First-principles data

DFT (r2SCAN) predicts that FeW2Ta2B4 (No. 12) has a shear elastic modulus of 209 GPa and a Young's modulus E of 512 GPa.
hybrid DFT (HSE06) gives ordered Mg0.5Cd0.5S (No. 156) (temperature: 300) a lattice thermal conductivity along the c axis at room temperature (BTE, HSE06) of 4.53 W/mK.
DFT (r2SCAN) gives Zn2CdBeP4 (No. 7) a total magnetic moment per atom of 0.0 μB/atom.
hybrid DFT (HSE06) gives cadmium diarsenide (No. 33) a calculated VBM–CBM gap of 1.6 eV. In experiments on CdAs2 (I4122), the band gap is 1.0 eV (298 K).
hybrid DFT (HSE06) predicts that Al6Tl4K4Si6O24ClF (No. 195) (temperature: 300) has a lattice thermal conductivity along the c axis at room temperature (BTE, HSE06) of 1.38 W/mK.
rev-vdW-DF2 gives Bi4GeSe7 (No. 164) a density of 7.23 g/cc and an energy relative to competing phases of 4 meV/atom.
r²SCAN+rVV10 gives Rb2TeS2 (No. 36) a total magnetic moment per atom of 0.0 μB/atom.
DFT (LDA) gives Ag4SrSb2 (No. 166) (compare: mixture) a volume V calculated within the local density approximation (LDA) of 21.58 Å³/atom and an E_form calculated within the LDA of -0.319 eV per atom. As measured, it has a volume of 23.19 Å³/atom (295 K, diffraction).